First-principles data

r2SCAN+D3(BJ) predicts that Hf1 S8 Sn3 in C2/m (biaxially strained by +1.5% in the (100) plane, cell otherwise fixed) has a calculated band gap of 0.83 eV. Stillinger-Weber (force field) predicts that Cd1 S2 Zn1 in P3m1 (under biaxial strain of +1% in the (0001) plane) has an energy relative to the unstrained cell of 2.129 meV/atom and a mean in-plane stress, positive in tension of 1.523 GPa. PBEsol gives Mo2 Ni9 Ti1 in R3m (ε_[0001] = +1%, uniaxial) a calculated band gap of 0.00 eV. PET-MAD-S 1.6 (machine-learned potential) predicts that Au1 Na1 Se1 in P6_3/mmc (remark: without LO-TO splitting) has a highest zone-center phonon frequency of 162 cm⁻¹. r²SCAN predicts that BaCaMg4P4 in P2/m (+2% biaxial strain in the (100) plane) has a mean electron effective mass of 0.38 electron masses. EAM (force field) gives Ni in P63/mmc a volume of 10.9 Å³ per atom. Experimentally, Ni (Fm-3m) has a volume of 10.94 Å³/atom (diffraction). PBE0@PBE predicts that cadmium metastannate in R32 has a calculated band gap of 2.75 eV. As measured, CdSnO3 (Pnma) has a band gap of 3.0 eV (powder). r²SCAN gives polar orthorhombic zirconium oxide (under biaxial strain of +0.5% in the (001) plane) a hole mass (harmonic mean over directions) of 1.931 m_e, an energy relative to the unstrained cell of 0.781 meV/atom and a mean in-plane stress, positive in tension of 2.142 GPa. r²SCAN gives chalcopyrite copper gallium selenide (at 2 GPa) (remark: without LO-TO splitting) a highest zone-center phonon frequency of 255 cm⁻¹. As measured, CuGaSe2 (chalcopyrite, I-42d) at ambient pressure has a highest zone-centre phonon of 273 cm⁻¹ (single crystal, E mode, Raman). PBEsol gives C5 Ta4 W1 in I4/m (+4.5% [001] uniaxial strain, lateral dimensions fixed) a density of states within about 0.2 eV of the Fermi level of 0.376 states/eV per atom. rev-vdW-DF2 predicts that S1 Te1 Zn2 in P-4m2 (remark: without LO-TO splitting) has a highest zone-center phonon frequency of 258 cm⁻¹. PBEsol predicts that HZO in P-4m2 (at 16 GPa) has a volume of 10.2 Å³ per atom.